[LDA] trigonal tellurium: elastic stiffness coefficient c44 = 49.13 GPa, Hill-averaged Poisson ratio = 0.240, isotropic aggregate VP = 3.335 km s⁻¹, polycrystalline shear wave velocity = 1.950 km s⁻¹, Debye temperature ΘD from the average sound velocity = 202.6 K; vs lab value: C44 31.4 GPa (trigonal, single crystal), Poisson's ratio 0.33 (hexagonal), longitudinal speed of sound 2.61 km/s, transverse speed of sound 1.41 km/s (polycrystal, 98% dense, ultrasonic pulse-echo), Debye temperature 153 K (trigonal)